Calculated properties

When In2Cu2Pd3 in R-3m, no. 166 is calculated with SevenNet-0 (machine-learned potential), the mean atomic volume is 16.5 A^3/atom.
When bcc platinum is calculated with MACE-MPA-0 (machine-learned potential), the mean atomic volume is 16.1 A^3/atom. Measurements on Pt (Fm-3m) find a volume of 15.08 Å³/atom (diffraction).
We ran DFT (r2SCAN) on KC2N2I in C2/m (+1% uniaxial strain along [010]) and found that its mean atomic volume is 25.1 A^3/atom.
When silica in P2_1/c, no. 14 (-2.25% biaxial strain in the (100) plane) is calculated with PET-OMAD-S (machine-learned potential) (remark: doubtful), the mean atomic volume is 15.8 A^3/atom. Measurements on unstrained SiO2 (P3121) find a volume of 12.62 Å³/atom (diffraction).
When SnCr6P in Pm-3, no. 200 is calculated with hybrid DFT (HSE06), the mean atomic volume is 12.3 A^3/atom.
We ran r²SCAN+D3(BJ) on CHP5O3 in Cc and found that its mean atomic volume is 14.2 A^3/atom.
When sulfur in P2_1/c, no. 14 is calculated with PET-OMat-S+D3(BJ) (machine-learned potential), the mean atomic volume is 23.2 A^3/atom. Measurements on S (P21/c) find a volume of 26.50 Å³/atom (diffraction).
When V4Ta2TiZrGe4 in Pmm2, no. 25 is calculated with DFT (r2SCAN), the mean atomic volume is 15.5 A^3/atom.